First-principles data

Calculations on a vanadium-for-Mo substitution in barium molybdate [I4₁/amd] (on 1 of 8 sublattice sites) with vdW-DF-cx yield a calculated widest gap near the Fermi level of 3.802 eV and a calculated gap between filled and empty levels of 0.126 eV. As measured, undoped BaMoO4 (scheelite, I41/a) has an optical gap of 4.3 eV (powder, solid-state synthesis at 900 C, crystallite size 154 nm, UV-Vis absorption).
Calculations on a Rh-for-Ti substitution in baddeleyite-type titanium dioxide (on 1 of 8 sublattice sites) with DFT-HSE06 (remark: doubtful) yield a calculated widest gap near the Fermi level of 1.619 eV. As measured, undoped TiO2 (phase not stated) has a band gap of 3.0 eV (298 K).
Calculations on an Al-for-Zn substitution (site 5 of 6) in ordered ZnSe₀.₁₂₅Te₀.₈₇₅ [Pmm2] (on 1 of 16 sublattice sites) with DFT-HSE06 yield a calculated widest gap near the Fermi level of 1.934 eV and a calculated gap between filled and empty levels of 0.000 eV.
With DFT-HSE06, we obtain for a P-for-O substitution (4-fold site) in Ba3 Mo1 O6 [C2/m] (on 1 of 18 sublattice sites) a calculated widest gap near the Fermi level of 1.721 eV, a calculated gap between filled and empty levels of 1.721 eV, a net spin moment of the cell of 1 μB and a largest spin moment on one atom of 0.322 μB.
With PBEsol+D3, we obtain for wurtzite boron phosphide a calculated widest gap near the Fermi level of 0.870 eV and a calculated gap between filled and empty levels of 0.870 eV. When BP (F-43m) is measured, the band gap is 2.0 eV (300 K).
Calculations on Te substituting for Se (site 5 of 5) in Sn4Ge4SSe7 [Pm] (1 in 14) with mBEEF yield a calculated widest gap near the Fermi level of 0.893 eV and a calculated gap between filled and empty levels of 0.893 eV.
With DFT-HSE06, we obtain for Rh1 Sc1 Te1 [F-43m] a calculated widest gap near the Fermi level of 1.088 eV and a calculated gap between filled and empty levels of 1.088 eV.
With r²SCAN+rVV10, we obtain for Al2 Mn1 O8 W1 [Cmmm] a calculated widest gap near the Fermi level of 1.065 eV and a calculated gap between filled and empty levels of 1.065 eV.